First-principles data

KBa2O(AsO4) (I4/mcm) was studied in HSE06, where its ΔE_f equals -2.2 eV atom⁻¹.

Within r²SCAN+rVV10, K₂MoO(O₂)F₄ (Cmc2₁) is found to have a net magnetic moment μ of 0.0 μB per atom.

Within r²SCAN+rVV10, Pd₃BiSbTe₂ (P3m1) is found to have a volume per atom of 23 Å^3/atom.

Th2CuAl (Amm2) was studied in r2SCAN, where its volume per atom equals 25 Å^3/atom.

SrNi₄Sb₂ (I4/mcm) was studied in r2SCAN, where its K_0 equals 118 GPa.

CsLiNi12Sb2O18 (P1) was studied in r²SCAN+U, where its ΔE_f equals -1.4 eV atom⁻¹.

Within r2SCAN, HfZrN₂IBr (P2₁/m) is found to have a net magnetic moment μ of 0.0 μB per atom.

Within r²SCAN+rVV10, SbTe2F6 (P-1) is found to have a volume per atom of 18 Å^3/atom. In experiments on it, the volume is 19.62 Å³/atom (diffraction).

Mg₄SbTe₂I (I4̄2m) was studied in derived from HSE06, and from the study of doping limits (r²SCAN+rVV10, against HSE06's band edges), where its width of the Fermi-level window between the doping limits equals 0.50 eV.

Within r²SCAN+rVV10, Ge₄TeSe₃ (R3m) is found to have a ΔE_f of -0.1 eV atom⁻¹.

Within r2SCAN, Y₃Cu₅ (Cmcm) is found to have a ΔE_f of -0.2 eV atom⁻¹.

Within r2SCAN, Zr₄Fe₇Si (Pnnm) is found to have a ΔE_f of -0.3 eV atom⁻¹.

Ta4Nb3Te14 (P3) was studied in r²SCAN+rVV10, where its volume per atom equals 28 Å^3/atom.

Within r2SCAN, the (100) surface of LiTa3Os4 (I4/mmm) is found to have a surface energy σ of 3.1 J/m2.

A neutral missing oxygen atom in Gd₂Pd₂O₇ (Imma) was studied in r2SCAN, where its total magnetic moment difference (cell with one vacancy minus perfect cell) equals 0.00 Bohr magnetons.

A neutral missing nitrogen atom in Li₇YZr₂N₆ (P3̄1m) (N-rich) was studied in r2SCAN, where its formation enthalpy equals 4.2 eV.